DFT results

r2SCAN meta-GGA run on Be2C [Fm-3m] finished: cohesive energy = 5.35 eV/atom [measured: cohesive energy 5.12 eV per atom (cubic, atomization energy from thermochemical data at 298 K)]
r²SCAN+rVV10 run on arcanite (K₂SO₄) (remark: without LO-TO splitting) finished: ω_max(Γ) = 1169 cm-1 [measured: highest zone-centre phonon 1146 cm⁻¹ (powder, Raman)]
r2SCAN meta-GGA run on sulvanite-type Cu₃NbS₄ finished: unit cell dimension a = 5.488 angstrom [measured: a = 5.5 Å (X-ray diffraction)]
revPBE+D3 run on Cl2 Hg1 [Pnma] finished: unit cell dimension a = 12.633 angstrom, lattice constant b = 6.019 angstrom, lattice parameter c = 4.339 angstrom [measured: a = 12.735, b = 5.963, c = 4.325 Å (diffraction, on the paper's own axes)]
r²SCAN+rVV10 run on siderite (FeCO₃) [R3̄c] (remark: in its own antiferromagnetic order) finished: total magnetic moment per atom = 0.00 μB/atom
vdW-DF-cx run on Mn2 O3 [Pbca] finished: local spin moment on Mn = 3.23 μB [measured: ordered moment 4.2 μB (for Mn, 2 K, neutron powder diffraction)]
DFT-LDA run on AlB2-type ScB₂ [P6/mmm] finished: C33 = 405 GPa, C44 = 205 GPa, C66 = 241 GPa
PBE+D3 run on Al3 Pt2 [P3̄m1] finished: enthalpy of formation = -0.96 eV/atom [measured: formation enthalpy -475 kJ/mol (quoted from the de Boer and Pretorius compilations)]
HSE06+D3 run on C2 Cr3 [Pnma] finished: unit cell dimension a = 5.569 angstrom, lattice constant b = 2.755 angstrom, lattice parameter c = 11.565 angstrom [measured: a = 5.553 Å (on the paper's own axes)]
r²SCANh run on orthorhombic GdScO₃, structure relaxed at the r²SCAN level finished: calculated minimum direct band gap = 5.83 eV
QSGW run on Br9 Cs3 Sb2 [P3̄m1], based on the r²SCAN-rVV10 crystal structure finished: calculated minimum direct band gap = 3.77 eV [measured: optical gap 2.3 eV (powder)]
r²SCANh run on B2 LuIr [Pm3̄m] finished: local spin moment on Ir = 0.22 μB
DFT (PBEsol) run on wolframite InTaO₄ finished: B_0 = 181 GPa [measured: bulk modulus 179 GPa (wolframite)]
optB88-vdW run on Al1 O3 Pr1 [R3̄c] finished: unit cell dimension a = 5.381 angstrom, lattice parameter c = 13.040 angstrom [measured: a = 5.334, c = 12.97 Å]
r2SCAN meta-GGA run on spinel ZnCr2S4 [Fd-3m] finished: C33 = 145 GPa, C44 = 55.9 GPa, C66 = 55.9 GPa
HSEsol run on Nb5Si3 [I4/mcm] finished: enthalpy of formation = -0.85 eV/atom [measured: formation enthalpy -451.87 kJ/mol (298 K)]
rev-vdW-DF2 run on Bi2 O6 Sr1 [P3̄1m] finished: enthalpy of formation = -1.47 eV/atom
BEEF-vdW run on ferberite (FeWO4) [P2/c] finished: enthalpy of formation = -1.80 eV/atom [measured: formation enthalpy -276 kcal/mol (298 K)]
r²SCANh run on ScAlO₃ perovskite finished: B_0 = 234 GPa [measured: bulk modulus 218 GPa (orthorhombic perovskite, 298 K)]
revPBE run on I1 Li1 [Fm3̄m] finished: C33 = 26.4 GPa, C44 = 13.2 GPa, C66 = 13.2 GPa [measured: C44 13.5 GPa (300 K)]
rVV10 run on Ba2YGaTe5 [Cmc21] finished: unit cell dimension a = 4.530 angstrom, lattice constant b = 20.378 angstrom, lattice parameter c = 14.226 angstrom [measured: a = 4.441, b = 20.035, c = 14.053 Å (153 K, diffraction, on the paper's own axes)]
PBE0 run on β-GaS finished: modulus of elasticity in shear (isotropic) = 11.5 GPa, E (polycrystalline average) = 27.9 GPa, Poisson's ratio (polycrystalline average) = 0.213, C11 = 108 GPa, C12 = 25.7 GPa, C13 = 0.8 GPa [measured: C11 157 GPa (β, single crystal, Brillouin scattering), C12 33.2 GPa (β, single crystal, Brillouin scattering), C13 14.3 GPa (single crystal)]
PBE+D3 run on antifluorite Rb2S [Fm-3m] finished: V/N = 38.2 Å^3/atom [measured: volume 37.31 Å³/atom (diffraction)]
revPBE run on ThSi2-type BaGe₂ finished: V/N = 29.5 Å^3/atom [measured: volume 27.76 Å³/atom (diffraction)]